First-principles data

HSE predicts that Al₂GaInBAs₅ [Cm] has a computed min. direct gap of 1.179 eV and a directional harmonic mean hole mass ⟨1/mh*⟩⁻¹ of 0.353 m₀.

r2SCAN0 gives VNbCu₂O₆ [R3] (-4.5% uniaxial strain along [0001]) a computed min. direct gap of 2.367 eV.

DD-RSH-CAM predicts that CdTl₂GeO₄ [I4̄] (on the lattice of K2CdGeO4) has a computed min. direct gap of 3.367 eV.

RS-DDH predicts that Ga4BP5 [R3m] has a computed min. direct gap of 1.300 eV.

HSE gives CdS (cadmium sulfide) [P4₂/mnm] a computed min. direct gap of 2.290 eV. When CdS (P63mc) is measured, the band gap is 2.58 eV (at 1.3 K).

HSE gives corundum-type Mg4Ta2O9 [P-3c1] (-0.75% biaxial strain in the (0001) plane) a computed min. direct gap of 6.051 eV, a total energy per atom referenced to zero strain of 1.497 meV atom⁻¹ and a mean in-plane stress (negative in compression) of -2.845 GPa.

PBE0@PBE predicts that Cd₃SSe₂ [P3m1] (+3.6% uniaxial strain along [0001]) has a computed min. direct gap of 2.009 eV.

HSE06+D3 gives H4GeNCl3 [R3] a computed min. direct gap of 3.711 eV and a median of the energy distribution of optical transitions of 9.161 eV.